Calculated properties

Crystal & Space group & Case & Method & Remark & Result & measured \\
\hline
KScZr$_2$O$_6$ & No. 38 & - & r²SCAN & - & hole effective mass (harmonic mean over directions) 1.833 m_e & - \\
InAl$_2$Sb$_3$ & No. 156 & -0.5% uniaxial strain parallel to [0001] & PBE+D3 & - & strain energy per atom 0.183 meV/atom; uniaxial tensile stress (negative in compression) -0.432 GPa & - \\
Li2TaNbO6 & R-3 & +1.5% shear strain between [11-20] and [1-100] & GGA-PBE & - & strain energy per atom 0.817 meV/atom; τ 1.605 GPa & - \\
Ta2Mo2Co11Ni & Amm2 & -2.25% biaxial strain in the (001) plane & EAM (force field) & - & V/N 12.1 Å3/atom & - \\
Ni$_9$GaAl$_2$ & No. 123 & +1% uniaxial strain parallel to [100] & LDA & - & V/N 10.6 Å3/atom & - \\
Ta$_5$NbC$_6$ & No. 12 & -0.8% uniaxial strain parallel to [100] & r²SCAN & - & V/N 11.1 Å3/atom & - \\
L21 NbRu$_2$Al & - & - & r²SCAN & - & mean density of states in a window of roughly ±0.2 eV centred on E$_F$ 0.041 states/eV per atom; shear modulus (VRH average) 133.3 GPa; Young's modulus (Voigt–Reuss–Hill average) 339.0 GPa; C$_{11}$ 436.3 GPa; C$_{12}$ 152.3 GPa; C$_{44}$ 127.8 GPa & - \\
Pt3Cd & Pm-3m & on the lattice of Pt3Zn & GGA-PBEsol & - & average nearest-neighbor distance 2.740 Å; average of the 12 shortest interatomic distances from the Cd site 2.740 Å & - \\
TiNbN$_2$ & No. 141 & - & r²SCAN & - & V/N 10.1 Å3/atom & - \\
TaWC2 & P4/mmm & +0.75% biaxial strain in the (001) plane & PET-OMAD-S (machine-learned potential) & without LO-TO splitting & maximum zone-center phonon frequency (no LO-TO splitting) 627 cm⁻¹ & - \\
AgNaO & No. 123 & - & SevenNet-0 (machine-learned potential) & - & C$_{44}$ 16.87 GPa; Poisson's ratio (Hill) 0.279; polycrystalline longitudinal sound velocity 4.157 km s⁻¹; speed of sound (shear waves, polycrystal) 2.302 km s⁻¹; Debye temperature from elastic wave velocities 301.4 K & - \\
HFeO$_2$ & No. 15 & - & r²SCAN+rVV10 & doubtful: it includes the strain energy of another functional's geometry & formation energy per atom -1.44 eV/atom & HFeO2 (goethite (α), Pnma): formation enthalpy -559.3 kJ/mol (298 K) \\
Ge2SnTiO6 & P4/mmm & - & MACE-MPA-0 (machine-learned potential) & without LO-TO splitting & maximum zone-center phonon frequency (no LO-TO splitting) 809 cm⁻¹ & - \\
Hg$_4$ZnTe$_5$ & No. 119 & - & GGA-PBE & - & cell length a 4.641 Å; c-axis lattice parameter 32.80 Å; density 7.078 g/cm^3; average nearest-neighbor distance 2.827 Å & - \\
Fe3Co2Pt & Imma & +1% biaxial strain in the (001) plane & GGA-PBE & - & magnetic moment per atom 2.03 μB per atom & - \\
ScInN$_2$ & No. 166 & - & PET-MAD-S 1.6+D3(BJ) (machine-learned potential) & - & shear modulus (VRH average) 119.5 GPa; Young's modulus (Voigt–Reuss–Hill average) 299.0 GPa; C$_{11}$ 396.4 GPa; C$_{12}$ 113.3 GPa; C$_{13}$ 100.6 GPa; C$_{33}$ 384.4 GPa & - \\
ZrTiO4 & Pmma & +0.75% uniaxial strain along [010] & GGA-PBEsol & - & V/N 12.8 Å3/atom & - \\
BaCd$_2$P$_2$ & No. 164 & - & r²SCAN & - & calculated bandgap 0.95 eV & band gap 1.46 eV (powder, photoluminescence) \\
TaGe & No. 225 & - & GGA-PBE & doubtful & average v$_F$ 6.109 10⁵ m/s & - \\
ZrTa$_7$C$_8$ & No. 139 & +1.2% (001) biaxial strain & GGA-PBEsol & - & lattice strain Δd/d$_0$ of the (001) planes -0.386 % & - \\
Li$_3$Hg & No. 225 & - & PET-OMat-S (machine-learned potential) & - & shear modulus (VRH average) 7.99 GPa; Young's modulus (Voigt–Reuss–Hill average) 21.65 GPa; C$_{11}$ 27.15 GPa; C$_{12}$ 23.77 GPa; C$_{44}$ 19.27 GPa; Poisson's ratio (Hill) 0.355 & - \\
Pb2SSe & R-3m & started as R-3m & BLYP & - & V/N 31.0 Å3/atom & - \\
WGeSi & No. 107 & - & PET-OMat-S (machine-learned potential) & - & bulk modulus B$_0$ 189 GPa & - \\
SrMn2P4 & Fddd & - & GGA-PBE & - & cell length a 5.310 Å; cell length b 9.451 Å; c-axis lattice parameter 19.27 Å & - \\
anti-Ruddlesden-Popper Ca$_4$P$_2$O & - & keeping the Ca$_4$As$_2$O lattice & GGA-PBEsol & - & calculated min. direct gap 1.455 eV & - \\
ZrTi$_5$N$_6$ & No. 12 & -1% (001) biaxial strain & PET-OMat-S (machine-learned potential) & - & strain energy per atom 3.451 meV/atom; average in-plane normal stress (+ tensile, − compressive) -5.584 GPa & - \\
NbWReS$_6$ & - & sheet, in-plane uniaxial ε = -0.5%, ⊥ shortest lattice translation & LDA & - & calculated min. direct gap 1.366 eV & - \\
cubic SrTiO$_3$ & - & -2.4% uniaxial strain parallel to [110] & GGA-PBEsol & - & density 5.215 g/cm^3; average nearest-neighbor distance 2.088 Å; smallest first-neighbour distance of strontium 2.689 Å; first-shell Sr bond distance (max.) 2.773 Å; mean transverse normal strain 0.612 % & unstrained SrTiO3 (Pm-3m): density 5.122 g/cm³ (293 K) \\
Ga$_7$P$_4$As$_2$Sb & No. 160 & - & GGA-PBE & - & cell length a 4.013 Å; c-axis lattice parameter 68.94 Å; density 4.578 g/cm^3; average nearest-neighbor distance 2.422 Å; smallest first-neighbour distance of antimony 2.571 Å; first-shell Sb bond distance (max.) 2.677 Å & - \\
cubic spinel CuCr$_2$O$_4$ & - & - & GGA-PBE & doubtful & mean density of states in a window of roughly ±0.4 eV centred on E$_F$ 0.516 states/eV per atom; spin polarization near the Fermi level 98.83 % & - \\
cubic PbTiO$_3$ & - & at a pressure of 2.5 GPa & GGA-PBEsol & - & cell length a 3.902 Å; density 8.473 g/cm^3; average nearest-neighbor distance 2.112 Å; smallest first-neighbour distance of lead 2.759 Å; first-shell Pb bond distance (max.) 2.759 Å; volumetric strain -1.252 % & PbTiO3 (cubic perovskite, Pm-3m) at ambient pressure: a = 3.964 Å (cubic phase); PbTiO3 (perovskite, P4mm) at ambient pressure: density 8.014 g/cm³ (from unit-cell volume) \\
Ti3Sn3N8 & P-6 & - & GGA-PBE & - & ε$_s$ 16.6 & - \\